First-principles data

Experiment gives CuAlS2 (chalcopyrite, I-42d) a band gap of 3.5 eV. At the HSE06 level, CuAlS₂ in Pmc2₁ shows a calculated energy band gap of 2.97 eV.
At the HSE06 level, Rb₃V₅O₁₄ in P31m shows a calculated energy band gap of 3.49 eV.
At the HSE06 level, HgCdSnGeAs4 in I-4 shows a calculated energy band gap of 0.00 eV.
According to G0W0 with spin-orbit coupling, NaTaSe₂ in P-6m2 has a calculated energy band gap of 0.78 eV.
As measured, GaAl2N3 (alloy, P63mc) has a band gap of 4.87 eV (film, optical transmittance and reflectance). According to DD-RSH-CAM with spin-orbit coupling, GaAl₂N₃ in P6₁ has a calculated energy band gap of 5.44 eV.
According to HSE06, SnGeSe₂ in Pmc2₁ has a calculated energy band gap of 1.08 eV.
At the HSE06 level, Mg₄NiTe₄ in R3m shows a calculated energy band gap of 1.42 eV.
At the r2SCAN level, Ta₄ReC₄ in I4/m shows a calculated energy band gap of 0.00 eV.